| compound | space group | case | functional | remark | result | experimental value |
|---|---|---|---|---|---|---|
| Co3GaAl2In | C2/m | - | DFT (r2SCAN) | - | electronic DOS in a window of about ±0.4 eV centered on the Fermi energy 0.420 states/eV per atom; spin polarisation near the Fermi level 16.45 %; largest atomic spin magnetic moment 0.462 μ_B | - |
| NpCuPO | P4/nmm, no. 129 | - | DFT (r2SCAN) | - | atomic volume 14.8 A^3/atom | volume = 14.57 Å³/atom (100 K, diffraction) |
| Ge$_{3}$Si | Pmma, no. 51 | Sb-for-Ge substitution (site 1 of 3), site fraction 1/24 | DFT (LDA) | - | calculated HOMO-LUMO energy gap ΔE$_{HL}$ 0.000 eV | - |
| La$_{8}$AgSn$_{2}$ | C2/m, no. 12 | (010) facet, 8.0 Å slab | hybrid DFT (HSE06) | - | electronic DOS in a window of about ±0.2 eV centered on the Fermi energy 0.921 states/eV per atom | - |
| YNi$_{4}$In | F-43m, no. 216 | Fe-for-Ni substitution, site fraction 1/16 | DFT-PBEsol | - | electronic DOS in a window of about ±0.4 eV centered on the Fermi energy 0.812 states/eV per atom; spin polarisation near the Fermi level -10.71 %; largest atomic spin magnetic moment 2.341 μ_B | - |
| Zr2AuGe2 | P4/mbm | (100) surface, 10.2 Å film | hybrid DFT (HSE06) | doubtful: it includes the strain energy of another functional's geometry | surface energy per unit area 1.70 J/m2 | - |
| HfNbCoSi$_{2}$ | C2/m, no. 12 | - | DFT (r2SCAN) | - | ΔH$_{f}$ -0.76 eV/atom | - |
| HfZrTi$_{2}$As$_{2}$ | Cmcm, no. 63 | - | SCAN | - | electronic DOS in a window of about ±0.4 eV centered on the Fermi energy 0.539 states/eV per atom | - |
| Cd$_{3}$Hg$_{2}$STe$_{4}$ | P1, no. 1 | (010) facet, 9.0 Å slab | hybrid DFT (HSE06) | - | surface energy per unit area 0.18 J/m2 | - |
| TiAu4 | I4/m | - | PBEsol+DMFT | - | largest long-lived d-shell local moment in the paramagnetic state 0.347 μ_B; max. instantaneous d moment 1.686 μ_B | - |
| Ag | - | (311) facet, 4.9 Å slab | hybrid DFT (HSE06) | - | vacuum work function 4.11 eV | Ag (Fm-3m): work function = 4.3 eV (approximate) |
| Si$_{6}$CGe$_{5}$ | C222, no. 21 | Al-for-Si substitution (next to 1 C), site fraction 1/12 | PBEsol+D3 | - | calculated HOMO-LUMO energy gap ΔE$_{HL}$ 0.000 eV | - |
| Sc$_{9}$Bi$_{3}$CN$_{2}$ | P-3m1, no. 164 | - | DFT-PBEsol | - | electronic DOS in a window of about ±0.4 eV centered on the Fermi energy 0.795 states/eV per atom; Hill shear modulus 64.50 GPa; Young's modulus (Voigt–Reuss–Hill average) 160.8 GPa; maximum zone-centre vibrational frequency of the computational cell 499.0 cm⁻¹; energy relative to the composition-weighted average of Sc$_{3}$BiN and Sc$_{3}$BiC in their Pm-3m forms -1.424 meV/atom; ν (Hill average) 0.246 | - |
| LiBaBi | P4/nmm, no. 129 | (100) facet, 14.9 Å slab | hybrid DFT (HSE06) | - | electron affinity χ 1.86 eV | - |
| MoGeSi | P4/mmm, no. 123 | Pb-for-Mo substitution (next to 8 Ge and 2 Si), site fraction 1/8 | DFT (r2SCAN) | - | electronic DOS in a window of about ±0.4 eV centered on the Fermi energy 0.333 states/eV per atom | - |
| HfTiNi$_{2}$ | R-3m, no. 166 | - | DFT (r2SCAN) | - | ΔH$_{f}$ -0.39 eV/atom | - |